Simulation summary

hexagonal ordered InSe0.5S0.5 (space group P-6m2) by PET-MAD-S 1.6+D3(BJ) (machine-learned potential) → elastic stiffness coefficient c44 10.26 GPa
bcc Fe (space group Im-3m) by rSCAN → mean atomic volume 12 Å³ per atom; vs experiment: volume 11.78 Å³/atom (298 K, diffraction)
orthorhombic Mo2RuCoSi2 (space group Pmmm) by BLYP → electronic DOS in a window of about ±0.2 eV centered on the Fermi energy 0.667 states/eV per atom
cubic ordered Ge0.5Si0.5O2 (space group F-43m) by GGA-PBEsol → electron effective mass 0.50 mₑ
orthorhombic Pb2SnTiO6 (space group Amm2) by GGA-PBEsol → mean atomic volume 13 Å³ per atom
orthorhombic Al3PN2 (space group Cmc2_1), uniaxial strain ∥ [001]: -4.5% by GGA-PBE (remark: doubtful) → hole effective mass (harmonic mean over directions) 1.001 mₑ
R-niobia (space group C2/m), uniaxially strained by +2% along [100], zero transverse strain by HSE06@PBE → calculated Eg 4.0 eV; vs experiment: unstrained Nb2O5 (U3O8 type): band gap 3.3 eV
cubic lithium chloride (space group F-43m) by GGA-PBEsol → Hill-averaged shear modulus GH 8.02 GPa, aggregate Young's modulus Y (VRH) 21.80 GPa, elastic stiffness coefficient c11 31.28 GPa, elastic stiffness coefficient c12 22.93 GPa, elastic stiffness coefficient c44 12.40 GPa; vs experiment: LiCl (Fm-3m): shear modulus 19.3 GPa; LiCl (NaCl structure, Fm-3m): Young's modulus 47.97 GPa (polycrystal, 298 K, Voigt-Reuss-Hill average of single-crystal constants, from single-crystal elastic constants)